DFT results

hexagonal YPdGa intermetallic [P-62m] was studied in CHGNet 0.3.0 (machine-learned potential), where its volume equals 20 Å³ per atom.
Within DFT (LDA), Na3InCl6 [R3] (at 4 GPa) is found to have a volume of 21 Å³ per atom.
Within rev-vdW-DF2, rhombohedral As2GeTe4 [R3m] (R3m order with 20% unlike pairs) is found to have a volume of 28 Å³ per atom.
Within SevenNet-l3i5 (machine-learned potential), tetragonal Br5IK2Mo [I4mm] is found to have a volume of 35 Å³ per atom.
Within HSEsol, tetragonal Cu4AgAl5 intermetallic [P4/mmm] (+1.2% uniaxial strain along [110]) is found to have a volume of 14 Å³ per atom.
TiPd2Ag4 [C2/m] (+0.5% uniaxial strain along [010]) was studied in DFT-PBEsol, where its volume equals 16 Å³ per atom.
Within DFT-PBEsol, BaRu2SiP [I4mm] is found to have a volume of 19 Å³ per atom.
Experiment gives Ag (Fm-3m) a volume of 16.87 Å³/atom (diffraction). Within PET-OMAD-S (machine-learned potential), rhombohedral silver (Ag) [R-3m] is found to have a volume of 17 Å³ per atom.